Simulation summary

At the r2SCAN level, monoclinic CaCoSi2 in P21/m shows a mass per unit volume of 3.93 g/cm3, a ΔE vs. competing phases of 17 meV atom⁻¹, an E_coh per atom of 4.56 eV per atom and a DOS(E_F) of 0.31 per eV per atom.

According to r2SCAN, a (10-10)-oriented surface of hexagonal Zr5ZnSn3 in P63/mcm has an E_vac − E_F of 4.4 eV.

At the r2SCAN level, tetragonal sodium erbium fluoride in I41/amd (remark: without LO-TO splitting) shows a highest optical phonon frequency at Γ of 483 cm⁻¹.

At the Boltzmann equation in PET-MAD, on a structure that the potential relaxed and DFT didn't level, monoclinic AgCdGaTe3 in Cm (temperature: 300) shows a wave-like tunneling fraction of κ_L at 300 K from the Boltzmann transport equation with a machine learning potential of 2.85 %, a proportion of heat-carrying phonon scattering due to 4-phonon interactions at 300 K (Peierls-Boltzmann equation, machine-learning force field) of 19.7 %, a cutoff MFP giving half of the total lattice thermal conductivity at 300 K by the BTE with a machine-learned force field of 94.2 nm, a MLIP lattice thermal conductivity in the a direction at 300 K from the phonon BTE of 2.23 W/mK, a lattice thermal conductivity κ_b at 300 K from BTE calculations with an ML potential of 2.62 W/mK and a c-axis lattice thermal conductivity at 300 K from the Boltzmann transport equation with a machine-learned potential of 2.32 W/mK.

According to r2SCAN+U, hexagonal Ba3CrSe5 in P63/mcm has a largest atom-resolved magnetic moment of 3.06 Bohr magnetons, a magnetisation μ_0M of 0.00 T and a magnetic energy difference ΔE = E_other − E_FM (lowest-energy other order) of -7 meV per magnetic atom.

According to r2SCAN+rVV10, the (105) surface of Sr2Cu2ZnO2S2 in I4/mmm has an ionization energy of 3.6 eV.

According to r2SCAN, from the optical spectrum, B33 ZrNi in Cmcm has a free-carrier plasma energy of 3.68 eV.

At the r2SCAN level, KY(TeO3)2 in Pnma shows a heat of formation of -2.0 eV per atom.

According to r2SCAN+D4, orthorhombic yttrium(III) telluride in Fddd has a G-modulus of 23 GPa and an elastic modulus of 56 GPa.

According to r2SCAN+rVV10, hexagonal KCuTe in P63/mmc has an a-axis lattice thermal conductivity at 300 K (r2SCAN, phonon BTE) of 3.98 W/mK, a κ_L along b at 300 K (r2SCAN, phonon BTE) of 3.98 W/mK, a lattice thermal conductivity κ_L in the c direction at 300 K from the phonon BTE with the r2SCAN functional of 1.28 W/mK, a κ-weighted median phonon MFP (r2SCAN, BTE, 300 K) of 23.9 nm, a lattice contribution to the thermal conductivity at 300 K (directional average, single isotope per element, r2SCAN + BTE) of 3.12 W/mK and a four-phonon (4ph) share of scattering among the phonons responsible for heat transport at 300 K from the Peierls–Boltzmann equation in r2SCAN of 12.6 %.

According to r2SCAN with the gap of HSE06, with independent particles, Sn6SiO8 in P63mc has a maximum principal index of refraction at λ = 633 nm of 2.42.

At the r2SCAN+rVV10 level, trigonal Pr2CF2 in P-3m1 shows a volume per atom of 17 Å3/atom.

According to Boltzmann equation in r2SCAN, orthorhombic LiCrGeO4 in Imma (remark: without scattering by spins) has a κ_L anisotropy (max/min) at 300 K from the r²SCAN phonon BTE of 1.16, a lattice thermal conductivity along the least conductive direction at 300 K (BTE, r2SCAN) of 24.55 W/mK and an avg. lattice thermal conductivity (LTC) at 300 K with the r2SCAN meta-GGA of 27.04 W/mK.

According to HSE06, tetragonal Ag2GaBO4 in I-4 has a heat of formation of -1.4 eV per atom.

At the Boltzmann equation in r2SCAN level, tetragonal ytterbium(II) fluoride in P42/mnm shows a mean relative phonon linewidth at 300 K (BTE, r2SCAN) of 17.09 %.

At the r2SCAN level, rhombohedral Sc4AsSe3 in R-3m shows a bulk modulus of 87 GPa.

At the r2SCAN level, a (151)-oriented surface of orthorhombic Fe5Ni in Cmmm shows an E_vac − E_F of 4.4 eV.

At the r2SCAN+U level, ilmenite-type zinc metastannate in R-3 shows a heat of formation of -1.8 eV per atom.

At the r2SCAN level, hexagonal RbAu4In6 in P-6m2 shows a volume per atom of 24 Å3/atom. In experiments on it, the volume is 23.05 Å³/atom (293 K, diffraction).

At the Boltzmann equation in r2SCAN level, Cu2ZnSiTe2S2 in C2 shows a proportion of κ_L due to wave-like phonon tunnelling at 300 K (Boltzmann equation, r2SCAN) of 1.34 %, a κ_L anisotropy (max/min) at 300 K from the r²SCAN phonon BTE of 1.06, a lattice thermal conductivity along the least conductive direction at 300 K (BTE, r2SCAN) of 5.74 W/mK, a mean relative phonon linewidth at 300 K (BTE, r2SCAN) of 2.43 % and an average lattice thermal conductivity at 300 K from the Boltzmann transport equation with r2SCAN of 5.89 W/mK.

At the AMSET without the carriers' screening of phonons (r2SCAN's bands fitted to HSE06's, with spin-orbit coupling) level, β-gallium(II) sulfide in P63/mmc shows a polar optical phonon (POP) fraction of intrinsic electron scattering at 600 K of 89 %, an AMSET peak σS² along the most favourable axis divided by σS² along the least favourable axis at equal n-type doping and 600 K of 1.4, a (S²σ)_max along the best-performing axis (n-type, T = 600 K, AMSET) of 26.2 μW/(cm K²), an AMSET n-type conductivity at 600 K for n = 10¹⁹ cm⁻³ of 43 S/cm and an AMSET carrier mobility at an n-type doping level of 10¹⁹ cm⁻³ and T = 600 K of 27 cm²/(V s).

At the r2SCAN+rVV10 level, Sr10Bi4O3 in I4/mmm shows a calculated band-gap energy of 0.0 eV.

According to r2SCAN, a (100)-oriented surface of monoclinic ordered Hg0.5Cd0.5O in C2/m has an E_surf of 0.5 J m-2.

At the r2SCAN level, tetragonal hafnium germanate in I41/a shows an ion-clamped dielectric constant (r²SCAN) of 4.33.